Sc2InGaN4 [P4mm]
functional: mBJ
computed energy gap: 1.29 eV

MgSe [P3m1]
functional: DFT (r2SCAN)
computed energy gap: 3.34 eV
observed: MgSe (zinc blende, F-43m): band gap 4.05 eV (300 K)

HfTaB2 [Amm2]
functional: optB88-vdW
computed energy gap: 0.00 eV

Cd2P2O7 [C2/m], on the lattice of Co2P2O7
functional: DFT-PBEsol
computed energy gap: 3.44 eV

CaCuBiTe3 [P21/m]
functional: hybrid DFT (HSE06)
computed energy gap: 1.45 eV

Ga2Al4P3As3 [P3m1]
functional: r²SCAN+D4
computed energy gap: 1.54 eV

BaSr3Hf4O12 [P4/mmm]
functional: hybrid DFT (HSE06)
computed energy gap: 5.25 eV

RbNaZn2Bi2 [P-3m1]
functional: hybrid DFT (HSE06)
computed energy gap: 0.00 eV

Ca2RuH6 [Fm-3m]
functional: hybrid DFT (HSE06)
computed energy gap: 3.93 eV

Cu2HfP2 [P-3m1], at 4 GPa
functional: HSE12s
computed energy gap: 0.00 eV

V5Pd [Cmmm], -0.75% uniaxial strain along [001]
functional: WC
computed energy gap: 0.00 eV

TiNbC2 [R-3m]
functional: hybrid DFT (HSE06)
computed energy gap: 0.00 eV

Y2O3 [C2/m]
functional: DFT (LDA)
computed energy gap: 4.12 eV
observed: Y2O3 (Ia-3): band gap 5.6 eV (approximate value)

Al2SiS [I-42d]
functional: MS2
computed energy gap: 1.50 eV

Al2O3 [R3m], -1.5% biaxial strain in the (0001) plane
functional: hybrid DFT (HSE06)
computed energy gap: 6.37 eV
observed: unstrained Al2O3 (phase not stated): band gap 9.0 eV (bulk)

Co4NiPtGa6 [I4/mmm], at 10 GPa
functional: DFT-PBEsol
computed energy gap: 0.00 eV

Ta2O5 [Cmmm], started as P2/m
functional: BEEF-vdW
computed energy gap: 2.26 eV
observed: Ta2O5 (phase not stated): band gap 4.0 eV

BaI2 [I4/mmm]
functional: DD-RSH-CAM+SOC
computed energy gap: 5.46 eV

HfRhCo4 [F-43m]
functional: hybrid DFT (HSE06)
computed energy gap: 0.00 eV

La2Rh4NiPdB2 [I4/mmm], -3% uniaxial strain along [001]
functional: DFT-PBEsol
computed energy gap: 0.00 eV

SnS2 [Pbcn]
functional: rSCAN
computed energy gap: 0.00 eV
observed: SnS2 (CdI2 type, P-3m1): band gap 2.22 eV (single crystal, 300 K, indirect, allowed transitions, optical absorption)

YbNi4Zn [F-43m]
functional: DFT-PBEsol
computed energy gap: 0.00 eV

ZrO2 [Pca21], +2.4% shear strain between [001] and [010]
functional: hybrid DFT (HSE06)
computed energy gap: 5.47 eV
observed: unstrained ZrO2 (P21/c): band gap 5.5 eV

SbB3As4 [P-4m2]
functional: hybrid DFT (HSE06)
computed energy gap: 0.00 eV